{"compound": "Ga2AsI", "space_group": "Cm", "system": "sheet, 2 layers", "method": "r2SCAN+D3(BJ)", "energy of cleavage [J/m2]": 0.27}
{"compound": "IrCoSi4", "space_group": "R-3m", "system": "(11-20) surface, 7.7 Å film", "method": "PBEsol", "mean nearest-neighbour (NN) spacing [Å]": 2.299, "separation of the film's two opposite outermost atomic planes [Å]": 5.868, "shortest interatomic distance [Å]": 2.232}
{"compound": "Si3Ge3N8", "space_group": "Pm", "method": "PBE", "remark": "doubtful: it includes the strain energy of another functional's geometry", "formation energy from the elements [eV/atom]": -0.55}
{"compound": "cubic CoIn", "space_group": "No. 221", "system": "(110) slab, 13.0 Å thin film", "method": "vdW-DF-cx", "vacuum work function [eV]": 4.44}
{"compound": "trigonal BaCd2SbBi", "space_group": "No. 156", "method": "PBE", "formation energy from the elements [eV/atom]": -0.48}
{"compound": "RhPt", "space_group": "P4/mmm", "method": "PBEsol", "electronic DOS in a window of about ±0.4 eV centered on the Fermi energy [states/eV per atom]": 1.559, "free-carrier plasma energy averaged over all directions [eV]": 9.209, "Drude plasma frequency for light polarized in the basal plane [eV]": 9.065, "intraband plasma energy for polarisation parallel to the c axis [eV]": 9.490, "orientation-averaged ρλ product [10⁻¹⁶ Ω m²]": 3.218, "ab-plane ρ × λ [10⁻¹⁶ Ω m²]": 3.291}
{"compound": "NiCuAl2", "space_group": "P4/mmm", "method": "LDA", "formation energy from the elements [eV/atom]": -0.49}
{"compound": "rhombohedral ordered Ga0.5Al0.5P", "space_group": "No. 160", "system": "Ge atom occupying an Al lattice site, x_Ge = 14.3%", "method": "PBE", "lattice parameter along the a axis [Å]": 3.903, "unit-cell parameter c [Å]": 19.06, "mean distance between the dopant and its 4 nearest neighbours [Å]": 2.428, "volume change per atom [%]": 0.398}
{"compound": "monoclinic PtCoMo2Si8", "space_group": "No. 10", "method": "PBEsol", "electronic DOS in a window of about ±0.4 eV centered on the Fermi energy [states/eV per atom]": 0.334}
{"compound": "monoclinic RhMnP4", "space_group": "No. 10", "system": "(110) slab, 9.7 Å thin film", "method": "MACE-MPA-0 (machine-learned potential)", "surface energy per unit area [J/m2]": 1.04}
{"compound": "Ti3W2Si3", "space_group": "P63/mcm", "method": "optB88-vdW", "cell volume per atom [A^3/atom]": 15.3}
{"compound": "rhombohedral ordered PbS0.5Se0.5", "space_group": "No. 166", "method": "LDA", "theoretical minimum direct band gap [eV]": 0.294, "experiment": "PbS0.5Se0.5 (alloy, Fm-3m): band gap 0.33 eV (300 K)"}
{"compound": "SnGeSb4Te8", "space_group": "Cm", "system": "sheet, 1 layer", "method": "r2SCAN", "remark": "doubtful: it includes the strain energy of another functional's geometry", "formation energy from the elements [eV/atom]": -0.11}
{"compound": "rhombohedral GaAlAsBi", "space_group": "No. 160", "system": "(11-20) slab, 10.8 Å thin film", "method": "LDA", "IP [eV]": 4.73}
{"compound": "CuSr2O2I2", "system": "La atom occupying a Sr lattice site in a sheet, x_La = 12.5%", "method": "PBE", "electronic DOS in a window of about ±0.4 eV centered on the Fermi energy [states/eV per atom]": 0.108}
{"compound": "orthorhombic NbTaNaKO6", "space_group": "No. 47", "method": "HSE06@PBE", "theoretical electronic band gap [eV]": 3.72}
{"compound": "CoNiSi4", "space_group": "R-3m", "method": "PW91", "electronic DOS in a window of about ±0.4 eV centered on the Fermi energy [states/eV per atom]": 0.188}
{"compound": "orthorhombic PtCoGeSi", "space_group": "No. 31", "system": "(100) slab, 7.0 Å thin film", "method": "PBE", "vacuum work function [eV]": 4.71}
{"compound": "tetragonal Al4CuRu", "space_group": "No. 97", "system": "(100) slab, 11.9 Å thin film", "method": "PBEsol", "vacuum work function [eV]": 4.18}
{"compound": "BiNbC2", "space_group": "R3m", "system": "sheet, 1 layer", "method": "PBE+D3(BJ)", "effective mass of electrons [m_0]": 0.29}
{"compound": "Al2CTe", "space_group": "R3m", "system": "(11-20) surface, 9.0 Å film", "method": "LDA", "E_vac − E_CBM [eV]": 4.04}
{"compound": "hexagonal GaI3O9", "space_group": "No. 173", "method": "r2SCAN", "remark": "doubtful", "direction-averaged hole mass mh (harmonic mean) [m_0]": 4.671}
{"compound": "rhombohedral FeNi", "space_group": "No. 166", "system": "(10-10) slab, 5.8 Å thin film", "method": "PBEsol", "electronic DOS in a window of about ±0.2 eV centered on the Fermi energy [states/eV per atom]": 1.184, "spin polarization near EF [%]": -72.54, "largest local magnetic moment (spin contribution) [μ_B]": 2.904}
{"compound": "FeSi", "system": "(001) film, about 9 Å thick, with Ru for the outermost Fe", "method": "PBEsol", "electronic DOS in a window of about ±0.2 eV centered on the Fermi energy [states/eV per atom]": 0.941, "spin polarization near EF [%]": -31.50, "largest local magnetic moment (spin contribution) [μ_B]": 0.530}
{"compound": "trigonal TaHf4S6Te4", "space_group": "No. 164", "system": "I atom occupying a Te lattice site (site 2 of 2), 1 in every 16 substituted", "method": "r2SCAN+rVV10", "electronic DOS in a window of about ±0.4 eV centered on the Fermi energy [states/eV per atom]": 0.339}
{"compound": "Ti2CO6", "space_group": "C222", "method": "r2SCAN", "formation energy from the elements [eV/atom]": -2.48}
{"compound": "orthorhombic Al2InSc2N5", "space_group": "No. 44", "method": "PBEsol", "formation energy from the elements [eV/atom]": -1.25}
{"compound": "hafnium disilicide (HfSi2)", "system": "(001) slab, thickness of about 9 Å, with substitution of the outermost Hf by Zr", "method": "PBEsol", "vacuum work function [eV]": 4.31}
{"compound": "A15 InNb3", "system": "neutral interstitial B, In-rich limit, 32-atom supercell", "method": "PET-OMAD-S (machine-learned potential)", "E_f [eV]": 1.42}
{"compound": "tetragonal CuZrHf", "space_group": "No. 107", "system": "(100) slab, 9.5 Å thin film", "method": "PBEsol", "electronic DOS in a window of about ±0.2 eV centered on the Fermi energy [states/eV per atom]": 0.970}
{"compound": "orthorhombic Mo2WSi6", "space_group": "No. 21", "method": "HSE06", "theoretical minimum direct band gap [eV]": 1.099}
{"compound": "monoclinic PtSnS4", "space_group": "No. 10", "system": "neutral S vacancy defect (next to 2 Pt and 1 Sn), biaxially strained by -2.25% in the (001) plane ({10-10} in parent hexagonal indices), supercell of 24 atoms", "method": "HSE06@PBE", "theoretical widest gap in the density of states around EF [eV]": 0.540, "theoretical energy gap between occupied and unoccupied states [eV]": 0.540}